Computed values

MoN (Pnma), Br trapped at a vacancy of N, Br next to 6 Mo and 8 N by PBEsol on rescaled r2SCAN geometries (remark: not checked against measurements; the small cell strains the interstitial, raising its energy) -> Eb of interstitial Br to the vacancy (no ZPE, Eb > 0 for attraction) 4.03 eV, Br–vacancy binding energy (relative to interstitial Br, positive for attraction, with r2SCAN ZPE correction) 4.03 eV
(101) surface of α-cristobalite SiO2 with 4.9 Q³ silanols/nm², band of the symmetric C-H stretch of CH3 bonded to N (6 modes per cell) at the reacting site before the step O-Mo(NMe2)3* → O-MoH(NMe2)2* + MeN=CH2 (earlier: Mo(NMe2)4 binds at O-H and loses NMe2 as HNMe2), 1.6 nm² cell by r2SCAN+rVV10 (remark: such values missed their lab check in r2SCAN+rVV10) -> harmonic frequency ω of the band's lowest-frequency mode 2950 1/cm, harmonic frequency ω of the band's highest-frequency mode 2968 1/cm
ferroelectric orthorhombic hafnium dioxide, complex formed by Si incorporated on the Hf sublattice and a H interstitial defect, charge 0, spin 1/2, about C1 symmetry, nucleus: O with 1 Si at 1.64 Å and 2 Hf at 2.12 to 2.23 Å, 1.64 Å from the atom with the most spin by HSE06 (remark: this charge is never the stable one; the electron may be partly the host's own) -> atomic p spin population ρp (PAW sphere) 0.024 electrons
abstraction reaction YCl3 + CH3 → YCl2 + CH3Cl in the gas phase by r2SCAN-D4//ωB97X-D3(BJ) (remark: the same calculation in ωB97M-V missed its lab check on activation energies; the saddle lies below the separated products) -> enthalpy barrier at 298 K with respect to the free reactants on the doublet potential energy surface 115.3 kJ/mol
the reaction CuI* → Cu* + I* on Al-terminated θ-CuAl2(001) precovered with 6.8 CH3 per nm², 1.46 nm² cell by harmonic transition-state theory on r2SCAN+rVV10//rev-vdW-DF2 (remark: the same calculation in rev-vdW-DF2 missed its lab check on clean surfaces' barriers; the surface itself rearranges; the layer rearranges into a higher form than its reference, and a lower one may exist; no saddle, as the path falls straight to the products) -> log10 of the forward rate constant in s⁻¹ at 200 °C 12.2, log10 of the forward rate constant in s⁻¹ at 300 °C 12.2, log10 of the forward rate constant in s⁻¹ at 400 °C 12.2, log10 of the unblocked reaction probability per gas-surface encounter at 300 °C (no blocking by the layer) 0.0
titanium disilicide (P6222), C40 structure by PBEsol -> length of lattice vector a 4.687 Å, c-axis length 6.544 Å; vs experiment: TiSi2 (P6422): a = 4.69, c = 6.49 Å (film, Bragg-Brentano X-ray diffraction)
dissociation of adsorbed HBr into Br and H on the mixed Mo/Si-terminated (110) surface of tetragonal MoSi2 by harmonic transition-state theory on r2SCAN+rVV10//rev-vdW-DF2 (remark: the same calculation in rev-vdW-DF2 missed its lab check on barriers; the saddle is mainly another motion than the bond's breaking) -> log10 of the forward rate constant in s⁻¹ at 200 °C 12.6, log10 of the forward rate constant in s⁻¹ at 300 °C 12.7, log10 of the forward rate constant in s⁻¹ at 400 °C 12.7, lg(k_rev/s⁻¹) at 300 °C, site-normalised, unit coverages 1.5, log10 of the reaction probability per incident gas molecule at 300 °C 0.0
N2H4* → NH2NH* + H* on Mo(321) precovered with 10.8 F/nm², 1.11 nm² cell by optB88-vdW//rev-vdW-DF2 (remark: the same calculation in rev-vdW-DF2 missed its lab check on clean surfaces' barriers; any barrier to entering the layer is left out) -> TS energy vs. gas-phase reactant -0.49 eV